Computed values

* AsO5Ta (space group P4/nmm, no. 129), -2.4% uniaxial strain along [110]: optPBE-vdW ΔE vs. the undeformed cell 3.536 meV per atom, uniaxial stress σ (positive in tension) -3.375 GPa
* RbAgS (space group P63/mmc): DFT (r2SCAN) electron effective mass m* 0.14 m₀
* ordered Sn0.4Ge0.6Se0.2Te0.8 (space group Imm2, no. 44): HISS (remark: doubtful: the gap is so narrow that the bands may be inverted) electron effective mass m* 0.18 m₀
* F4H2InK (space group I422, no. 97): DFT (r2SCAN) electron effective mass m* 0.90 m₀
* Mg2GeO4 (space group Fd-3m): DFT (r2SCAN) cell volume per atom 10.0 A^3/atom; vs experiment: volume = 10.01 Å³/atom (diffraction)
* CoMnNi5Pt (space group P4/mmm, no. 123): DFT (r2SCAN) lowest optical-branch frequency at the BZ center (negative for an imaginary mode) 121.2 cm⁻¹
* Pt5Au (space group P4/mmm), at 5 GPa: DFT (r2SCAN) DOS near EF (about ±0.2 eV) 1.392 states/eV per atom
* O4Ra3S2Sr3 (space group P-1, no. 2): hybrid DFT (HSE06) computed band gap Eg 3.28 eV
* strontium monosilicide (space group R-3m, no. 166): BEEF-vdW cell volume per atom 30.6 A^3/atom; vs experiment: SrSi (Cmcm): volume = 27.64 Å³/atom (diffraction)
* Al3B2P4Sb (space group R3m): hybrid DFT (HSE06) ΔEf -0.14 eV per atom
* Br2Cl4MnRb2 (space group I4/mmm, no. 139): hybrid DFT (HSE06) cell volume per atom 30.2 A^3/atom
* Cu2InPt (space group I4/mmm, no. 139): DFT (r2SCAN) ΔEf -0.22 eV per atom
* Ba2CdO6W (space group I4/m, no. 87): MS-PBEl (remark: doubtful) reciprocal of the direction-averaged inverse hole effective mass 1.031 m₀
* AlNaTe2 (space group P-4m2, no. 115): PBEsol+D3(BJ) (remark: doubtful) reciprocal of the direction-averaged inverse hole effective mass 0.764 m₀
* MnRbSe2 (space group I-4m2, no. 119): hybrid DFT (HSE06) lowest optical-branch frequency at the BZ center (negative for an imaginary mode) 66.78 cm⁻¹
* LaBiO3 (space group R-3): TASK computed minimum vertical band gap 4.428 eV
* niobium phosphide (space group Cmcm, no. 63): PET-OMat-S (machine-learned potential) (remark: without LO-TO splitting) top zone-centre optical mode 393 cm⁻¹; vs experiment: NbP (non-centrosymmetric body-centred tetragonal (NbAs type), I41md): highest zone-centre phonon = 389.2 cm⁻¹ (single crystal, 300 K, polarized micro-Raman)
* PSc3Te2 (space group I4/mmm, no. 139), on the lattice of In3PTe2: DFT (r2SCAN) (remark: doubtful: it relaxed to a cell whose proportions differ from the given one's by over 8%) DOS near EF (about ±0.2 eV) 0.533 states/eV per atom
* Ba2Sb2Sr (space group P-3m1, no. 164): vdW-DF-cx bulk modulus K 30 GPa
* Ti3W5 (space group P-4m2, no. 115): DFT-PBEsol (remark: without LO-TO splitting) top zone-centre optical mode 318 cm⁻¹
* C15 Cr2Nb, +1.6% uniaxial strain along [001]: MS-B86bl cell volume per atom 13.6 A^3/atom; vs experiment: unstrained Cr2Nb (Fd-3m): volume = 14.13 Å³/atom (diffraction)
* α-tin monosulfide: HSEsol computed band gap Eg 1.33 eV; vs experiment: band gap = 1.09 eV (orthorhombic (GeS-type, Pnma), single crystal, 300 K, optical absorption)
* orthorhombic lanthanum yttrium oxide (space group Pnma, no. 62), +2.4% biaxial strain in the (001) plane: hybrid DFT (HSE06) computed band gap Eg 6.28 eV
* BaInO8Rh3Sr (space group R3m, no. 160): PBE0-1/3 computed band gap Eg 4.71 eV
* Ca2CoO3 (space group P-3m1, no. 164): TASK largest single-site spin moment (m_max) 2.682 μB
* K2MgCdAs2 (space group P-4m2): DFT-PBEsol cell volume per atom 26.5 A^3/atom
* Mg3Pt4Zr (space group Im-3m, no. 229): HISS+SOC DOS near EF (about ±0.2 eV) 0.469 states/eV per atom
* Rh3Ru (space group Cmmm, no. 65): DFT (r2SCAN) DOS near EF (about ±0.2 eV) 1.163 states/eV per atom, average Fermi velocity 5.126 10⁵ m/s, ħω_p (directional average) 8.932 eV, ρ × λ (directional average) 3.894 10⁻¹⁶ Ω m²
* SnSe2 (space group Fdd2): DFT-PBEsol highest Γ-point phonon frequency of the simulation cell 240.2 cm⁻¹
* ordered Ge0.3Si0.7 (space group R3m, no. 160): DFT (LDA) computed band gap Eg 0.38 eV; vs experiment: Ge0.3Si0.7 (alloy, amorphous): optical gap = 1.5 eV (film, hydrogenated (a-Si1-xGex:H))
* ordered In0.2Al0.8N (space group R-3m, no. 166): DFT-PBEsol εs 22.6
* ordered Mg0.25Cd0.5Zn0.25Te (space group Pmm2, no. 25): PET-MAD-S 1.6+D3(BJ) (machine-learned potential) cell volume per atom 32.4 A^3/atom